MACE-MPA-0 (machine-learned potential) run on Ta4Fe2NiPdSn4 (I-4) (remark: without LO-TO splitting) finished: highest optical phonon frequency at Γ = 252 cm-1
DFT (LDA) run on SnSSe (P6_3mc), +2% biaxial strain in the (0001) plane finished: atomic volume = 23.7 Å³/atom
DFT (r2SCAN) run on Cd2Be4Se3Te3 (P3m1), +2.4% biaxial strain in the (0001) plane finished: strain-induced change in total energy = 8.530 meV/atom, mean biaxial stress (tension positive) = 2.398 GPa
hybrid DFT (HSE06) run on Rb2CaSe2O8 (R-3m) finished: calculated band gap = 6.01 eV
evGW0@r2SCAN run on HfSnPtSe6 (P3m1) finished: calculated minimum direct band gap = 1.738 eV
HSE06+D3(BJ) run on L-cysteine form I (C3H7NO2S) finished: effective mass of electrons = 1.99 m0
DFT-PBEsol run on LaAuPb (P63mc) finished: atomic volume = 26.3 Å³/atom
RPA@r2SCAN run on IrCuAl2 (Cmme) finished: enthalpy of formation = -0.69 eV atom⁻¹
DFT (r2SCAN) run on double perovskite LiLa2RuO6, +1% uniaxial strain along [100] finished: d_max from Ru to its first coordination shell = 1.961 angstrom, average lateral strain = -0.344 %
rev-vdW-DF2 run on stibnite-type bismuth trisulfide finished: effective mass of electrons = 0.51 m0; vs experiment: electron mass = 0.76 m_e (polycrystal, 3.4e+19 carriers per cm³, 295 K)
DFT-PBEsol run on NaCaLuH6 (P-6), -0.8% biaxial strain in the (11-20) plane (remark: doubtful) finished: effective mass of electrons = 1.05 m0
SOGGA run on Cd2Sn2PSb3 (C2), -2.4% biaxial strain in the (001) plane finished: atomic volume = 30.5 Å³/atom
DFT (r2SCAN) run on Zr3NbIn2C2 (P3m1) finished: atomic volume = 17.7 Å³/atom
DFT-PBEsol run on Mn3FeCo2Ni6 (Pmm2) finished: enthalpy of formation = -0.01 eV atom⁻¹
r2SCAN+D3(BJ)-ATM run on Si2HCl5 (P21/c), at 1 GPa finished: calculated band gap = 5.16 eV
DFT (LDA) run on GeSe2 (germanium(IV) selenide) (Pbcn) finished: density of states N(E) averaged over approximately EF ± 0.4 eV = 0.170 states/eV per atom
LAK run on half-Heusler MgCuSb, +1.5% biaxial strain in the (001) plane finished: atomic volume = 20.8 Å³/atom; vs experiment: unstrained MgCuSb (F-43m): volume = 19.55 Å³/atom (diffraction)
DFT (r2SCAN) run on SnS2 (stannic sulfide) (Fd-3m) finished: calculated minimum direct band gap = 1.614 eV; vs experiment: SnS2 (CdI2 type, P-3m1): smallest direct gap = 2.88 eV (single crystal, forbidden direct transitions, optical absorption)
DFT (LDA) run on B2 TiRu (Pm-3m) finished: atomic volume = 13.9 Å³/atom; vs experiment: volume = 14.42 Å³/atom (diffraction)
WC run on AuCu3-type YSn3 finished: atomic volume = 25.1 Å³/atom
DFT-PBEsol run on HfTiAg10 (I4/mmm), -1% uniaxial strain along [001] finished: calculated band gap = 0.00 eV
rVV10 run on C12H4I4O2S4 (P-1), at 8 GPa (remark: without LO-TO splitting) finished: highest optical phonon frequency at Γ = 3201 cm-1
DFT-PBEsol run on Ga3Al5P7As (R3m) finished: hole effective mass mh* harmonically averaged over directions = 0.359 m0
DFT-PBEsol run on Ru7Ni (Fm-3m) finished: atomic volume = 13.1 Å³/atom